{"compound": "FePd5Cu6", "space_group": "Immm", "method": "DFT (r2SCAN)", "field gradient Vzz (Fe) [×10²¹ V/m²]": 5.29, "field gradient's asymmetry (Fe)": 0.04}
{"compound": "K4SnSe4", "space_group": "Pnma", "method": "r²SCAN+rVV10 shifted to the HSE06 gap", "calculated onset above band gap [eV]": 0.07, "onset of direct absorption at 10 per μm [eV]": 3.21, "direct absorption at 589 nm [per μm]": 0.00, "efficiency of an ideal solar cell 0.5 μm thick by direct absorption [%]": 8.0}
{"compound": "Sr5Al3F19", "space_group": "I4/m", "method": "DFT (r2SCAN)", "volume [Å³ per atom]": 13.1}
{"compound": "C4H5N3I2", "space_group": "P-1", "experiment": "volume 14.32 Å³/atom (150 K, diffraction)", "method": "r²SCAN+rVV10", "volume [Å³ per atom]": 13.8}
{"compound": "Li4V2OF7", "space_group": "Cm", "method": "r²SCAN+U", "quadrupole coupling size (O) [MHz]": 2.07, "highest NQR line (O) [MHz]": 0.556}
{"compound": "SrCa2Al9", "space_group": "R-3m", "method": "DFT (r2SCAN)", "bulk modulus [GPa]": 62}
{"compound": "CuMgInTe3", "space_group": "Cm", "method": "hybrid DFT (HSE06)", "calculated least direct gap [eV]": 1.42, "calculated band gap with spin-orbit coupling [eV]": 1.23, "calculated least direct gap with spin-orbit coupling [eV]": 1.23}
{"compound": "Ba2Au3Zn2", "space_group": "Cmcm", "method": "DFT (r2SCAN)", "interband ε2 (0.5 eV)": 72, "interband ε2 (0.75 eV)": 45, "interband ε2 (1 eV)": 32, "interband ε2 (1.25 eV)": 31, "interband ε2 (1.5 eV)": 23, "interband ε2 (2 eV)": 11}
{"compound": "Rb4La3PaTe8", "space_group": "R-3m", "method": "r²SCAN+rVV10", "nearest neighbours (Pa–Te) [Å]": 3.18, "nearest neighbours (La–Te) [Å]": 3.24, "nearest neighbours (Rb–Te) [Å]": 3.63}
{"compound": "Sr9Sn3O2", "space_group": "P-3m1", "method": "DFT (r2SCAN)", "elastic constant (C11) [GPa]": 83.7, "elastic constant (C12) [GPa]": 17.0, "elastic constant (C13) [GPa]": 15.1, "elastic constant (C33) [GPa]": 84.6, "elastic constant (C44) [GPa]": 30.6, "elastic constant (C14) [GPa]": -2.9}
{"compound": "Ca6ZnGa5", "space_group": "Cmmm", "method": "DFT (r2SCAN)", "width of hyperbolic range [eV]": 0.00, "mean interband ε2 from 800 to 2500 nm": 14}
{"compound": "Hf3CuZn12", "space_group": "P4/mmm", "method": "DFT (r2SCAN)", "mean Bader charge (Hf) [e]": 1.36, "mean Bader charge (Cu) [e]": -0.23, "mean Bader charge (Zn) [e]": -0.32}